Ti<sub>2</sub>SiGeO<sub>8</sub> [Pmma] / DFT-PBEsol / V/N 9.6 Å^3/atom
Mg2NiO4 [Imma] / BEEF-vdW / V/N 10.5 Å^3/atom
BaCa<sub>3</sub>O<sub>4</sub> [Cmmm] / DFT-PBEsol / V/N 15.4 Å^3/atom
Cu<sub>2</sub>Ag<sub>7</sub> [P-31m], at 12 gigapascals / r2SCAN+D4 / V/N 14.6 Å^3/atom
CaCdNb<sub>4</sub>O<sub>12</sub> [C2/m], -1.5% axial strain in the [010] direction / PET-OMAD-S (machine-learned potential) / V/N 12.8 Å^3/atom
Cs<sub>2</sub>PdF<sub>6</sub> [Fm-3m] / DFT-r2SCAN / V/N 20.2 Å^3/atom; vs experimental value: volume = 20.25 Å³/atom (diffraction)
TiSiC<sub>2</sub> [Pmm2] / r2SCAN+rVV10 / V/N 11.2 Å^3/atom
ScAl<sub>2</sub>N<sub>3</sub> [Amm2] / MACE-MPA-0 (machine-learned potential) / V/N 11.1 Å^3/atom
Zr<sub>3</sub>NbGa<sub>2</sub>C<sub>2</sub> [P-3m1], ordered P-3m1 structure with 0% unlike-atom pairs / MACE-MPA-0 (machine-learned potential) / V/N 16.4 Å^3/atom
PtAgF<sub>4</sub> [C2/m] / vdW-DF-C09 / V/N 15.0 Å^3/atom
K3In2Br5 [I4/mmm] / MACE-MPA-0 (machine-learned potential) / V/N 38.1 Å^3/atom
TaCoRu [P6<sub>3</sub>/mmc] / MACE-MPA-0 (machine-learned potential) / V/N 14.1 Å^3/atom